First-principles data

crystal, space group, case, functional, remark, result, measured
L11 CoPt, -, -, DFT-PBE, -, total magnetic moment per atom 1.07 Bohr magnetons per atom, "CoPt (L1_0, P4/mmm): saturation moment per atom = 0.95 μB (sample only partially ordered, neutron diffraction)"
β-HgS, F-43m, -, DFT-r2SCAN, -, mean atomic volume 26.1 Å3/atom, volume = 25.05 Å³/atom (diffraction)
Sn5STe4, I4/mmm, -, PET-OMAD-S (machine-learned potential), without LO-TO splitting, highest Γ-point phonon frequency 161 cm-1, -
WHfN₂, #187, -1% equibiaxial strain in (10-10), DFT-r2SCAN, -, mean atomic volume 10.8 Å3/atom, -
SnPbTe₂, #123, -, PET-MAD-S 1.6 (machine-learned potential), -, frequency of the lowest Γ-point optical mode (negative values denote imaginary frequencies) -46.23 cm-1, -
Ni₂PtFe₂, #166, -, MACE-MPA-0 (machine-learned potential), without LO-TO splitting, highest Γ-point phonon frequency 268 cm-1, -
Ga₂InBN₄, #6, -, MACE-MPA-0 (machine-learned potential), -, heat of formation -0.23 eV/atom, -
Fe₂Ge, #194, -, DFT (LDA), -, total magnetic moment per atom 1.30 Bohr magnetons per atom, -
hexagonal diamond Si, P63/mmc, -, PBEsol0, -, calculated minimum vertical band gap 2.258 eV, "Si (diamond, Fd-3m): smallest direct gap = 3.4 eV (approximate)"
potassium bromoplatinite (K₂PtBr₄), #123, +2.4% equibiaxial strain in (001), DFT-PBE, -, strain component in the direction normal to (001) -1.238 %, -
PbCdLi₂, #225, -, DFT-PBEsol, -, frequency of the lowest Γ-point optical mode (negative values denote imaginary frequencies) 73.57 cm-1, -
AlGa₇As₈, #115, -, rSCAN, doubtful: it includes the strain energy of another functional's geometry, heat of formation -0.48 eV/atom, -
Nb₂Zr₂Pb₂SrO₁₂, #166, -, DFT-PBEsol, -, directional harmonic mean hole mass ⟨1/mh*⟩⁻¹ 1.537 m_0, -
Sn₂Mn₅ScC₂, #139, +1.5% equibiaxial strain in (110), DFT-PBE, -, "spin polarisation of the electronic states near the Fermi level -34.36 %; largest atomic spin magnetic moment 2.814 μB; E_strain 2.537 meV per atom; average in-plane normal stress (+ tensile, − compressive) 2.034 GPa", -
chromium orthoniobate (CrNbO₄), #65, -, DFT-r2SCAN, -, total magnetic moment per atom 0.50 Bohr magnetons per atom, -
ReMg₄N₄, #215, -, MACE-MPA-0 (machine-learned potential), -, mean atomic volume 12.7 Å3/atom, -
MoTe2, -, "sheet, +1% biaxial strain in its plane", Stillinger-Weber (force field), -, E_strain 2.409 meV per atom; avg. in-plane σ2D (tension > 0) 1.022 N/m, -
MoW₃, #166, +2% equibiaxial strain in (0001), DFT-r2SCAN, -, strain component in the direction normal to (0001) -1.555 %, -
Fe₃Mn, #12, uniaxial strain ε = +1.5% along [001], MEAM (force field), -, mean atomic volume 12.0 Å3/atom, -
GaInSTe, #31, "+3% strain along [100], no Poisson relaxation", revPBE+D3(BJ), doubtful, electron effective mass 0.41 m_0, -
ScLuY₂O₆, #156, +1.5% equibiaxial strain in (0001), DFT-PBE, -, "E_strain 4.735 meV per atom; average in-plane normal stress (+ tensile, − compressive) 4.016 GPa", -
ZnCdSSe, #156, -1% equibiaxial strain in (0001), PET-OMat-S (machine-learned potential), -, mean atomic volume 24.5 Å3/atom, -
2H-tungsten(IV) selenide, -, -, GW (G0W0 from PBE), doubtful, calculated bandgap 1.38 eV, band gap = 1.2 eV (n-type)
CuAgS₂, #14, -, DFT-PBE, -, density of states within about 0.2 eV of the Fermi energy 0.394 states/eV per atom, -